DFT results

ZrMn6Ga6 (Imm2) was studied in r2SCAN, where its smallest manganese–manganese separation d_min equals 2.51 angstrom, its shortest Mn–Ga bond length equals 2.56 angstrom and its shortest Zr–Ga bond length equals 2.90 angstrom. trigonal AlSi2Y (P-3m1) was studied in r2SCAN, where its incompressibility equals 84 GPa. LaPt2AlSi (P4/nmm) was studied in r2SCAN, where its optical reflectivity R at 450 nm equals 39 %, its optical reflectivity R at 550 nm equals 46 %, its optical reflectivity R at 633 nm equals 51 % and its optical reflectivity R at 650 nm equals 53 %. Co6ZnGa5 (Cmmm) was studied in r2SCAN, where its net magnetization equals 0.00 μ_B/atom. Within r2SCAN, TiWB2 (Amm2) is found to have a smallest boron–boron separation d_min of 1.84 angstrom, a shortest Ti–B bond length of 2.32 angstrom and a shortest W–B bond length of 2.32 angstrom. tetragonal Al2GaTi2 (P4/m) was studied in r2SCAN (remark: metallic, and in good metals electrons carry most of the heat), where its B/G equals 1.40, its speed of longitudinal sound waves equals 7.08 km s⁻¹, its sound velocity vT (shear mode) equals 4.28 km s⁻¹, its average sound velocity equals 4.73 km s⁻¹, its Debye temperature TD equals 562 K and its lower limit of lattice thermal conductivity equals 1.4 W/(m K). CsCl-type RbI (Pm-3m) was studied in r2SCAN+rVV10, where its pressure coefficient of the band gap dE_g/dP equals 213 meV/GPa, its calculated band gap volume deformation potential equals -3.33 eV, its calculated derivative of the smallest direct gap with respect to ln V equals -3.57 eV and its bulk modulus equals 15.6 GPa. Experimentally, it has a bulk modulus of 13.7 GPa (extrapolated to zero pressure, where this structure is unstable, at 300 K, by x-ray diffraction under compression, on a polycrystal). Experimentally, RbI (NaCl structure, Fm-3m) has a pressure slope of the gap of 197 meV/GPa (from exciton energy shift). tetragonal MnPd6V (P4/mmm) was studied in r2SCAN, where its elastic tensor component C11 equals 217 GPa, its elastic tensor component C12 equals 146 GPa, its elastic tensor component C13 equals 146 GPa, its elastic tensor component C33 equals 215 GPa, its elastic tensor component C44 equals 101 GPa and its elastic tensor component C66 equals 104 GPa. Ca3Au4P2 (C2/m) was studied in r2SCAN, where its interband contribution to ε2 at 3 eV equals 11 and its interband contribution to ε2 at 5 eV equals 7.3. LiCaMnCl5 (C2/c) was studied in HSE06, where its calculated bandgap equals 5.94 eV. monoclinic CsRbTe3Ti (C2/m) was studied in r2SCAN+rVV10, where its hole effective mass at 2° from the normal to the ab plane equals 1.2 m_0, its mh at 2° to [100] equals 1.9 m_0 and its effective mass of holes in the b direction equals 2.7 m_0. tetragonal ordered Mg0.5Zn0.5Au (I-4m2) was studied in r2SCAN, where its principal EFG component Vzz at the Mg site equals 0.73 ×10²¹ V/m², its quadrupole asymmetry parameter for magnesium equals 0.00, its magnitude of e²qQ/h at the Mg site equals 3.51 MHz, its highest-frequency Mg NQR line equals 1.05 MHz, its principal EFG component Vzz at the Zn site equals 0.65 ×10²¹ V/m² and its quadrupole asymmetry parameter for zinc equals 0.00. VMoCr2 (F-43m) was studied in r2SCAN, where its average vanadium spin moment with its induced spin polarisation included equals 0.95 μ_B. Zn2P2O7 (P-1) was studied in r2SCAN, where its elastic tensor component C44 equals 66.6 GPa, its elastic tensor component C55 equals 52.7 GPa, its elastic tensor component C66 equals 81.0 GPa, its elastic tensor component C14 equals -3.6 GPa, its elastic tensor component C15 equals 30.8 GPa and its elastic tensor component C16 equals 14.1 GPa. Within r2SCAN, tetragonal CuMg2Ni2Sc5 (P4/mbm) is found to have an atomic volume of 19.5 Å³ per atom. Within r2SCAN shifted to the HSE06 gap, rhombohedral Cs2F12RbRh3 (R-3m) is found to have a n(0) of 1.69, a high-frequency relative permittivity of 2.85, a refractive index n (λ = 589 nm) of 1.73, a Δn(λ → ∞) of 0.052, a birefringence value (Δn) at λ = 589 nm of 0.090 and a constringence of 17. Within r2SCAN+rVV10 shifted to the HSE06 gap, monoclinic NbPb2S6Tl3 (C2/m) is found to have an index of refraction at 589 nm along a principal axis tilted 35° from a of 3.74, a b-axis refractive index at 589 nm of 3.86 and a principal refractive index at 589 nm (axis inclined 17° to c) of 4.02. orthorhombic Al4Ca3Cu (Pmmn) was studied in r2SCAN, where its Drude plasma energy ħΩ_p equals 3.04 eV, its rms Fermi velocity ⟨v_F²⟩^(1/2) equals 4.13 ×10⁵ m/s, its interconnect figure of merit ρλ equals 27.6 ×10⁻¹⁶ Ω m², its ωp,min equals 0.95 eV, its maximum plasma energy ħω_p equals 4.02 eV and its ρλ along the most favorable axis equals 19.3 ×10⁻¹⁶ Ω m². cubic Gd3O12Sb5 (I-43m) was studied in r2SCAN, where its average gadolinium spin moment with its induced spin polarisation included equals 7 μ_B. hexagonal Hf3ScZr2 (P-62m) was studied in r2SCAN, where its DOS at EF equals 0.61 per eV per atom. Within r2SCAN+rVV10, hexagonal La2NiSb2 (P63/mmc) is found to have an interband contribution to ε2 at 0.5 eV of 2.8, an interband contribution to ε2 at 0.75 eV of 12, an interband contribution to ε2 at 1 eV of 25, an interband contribution to ε2 at 1.25 eV of 17, an interband contribution to ε2 at 1.5 eV of 11 and an interband contribution to ε2 at 2 eV of 15. tetragonal La2Pt4ScZn3 (P-4m2) was studied in r2SCAN, where its resistivity × MFP, worst axis equals 31.4 ×10⁻¹⁶ Ω m². Within r2SCAN, orthorhombic Ag2CuY (Cmcm) is found to have an interband contribution to ε2 at 3 eV of 9.1 and an interband contribution to ε2 at 5 eV of 5.0. orthorhombic CuKPu2Te4 (Cmcm) was studied in r2SCAN+rVV10, where its energy above the ground-state hull equals 9 meV per atom, its cohesive energy (E_coh) equals 3.99 eV per atom, its ρ_calc equals 7.10 g/cm3 and its energy of formation including the spin-orbit interaction equals -1.154 eV per atom.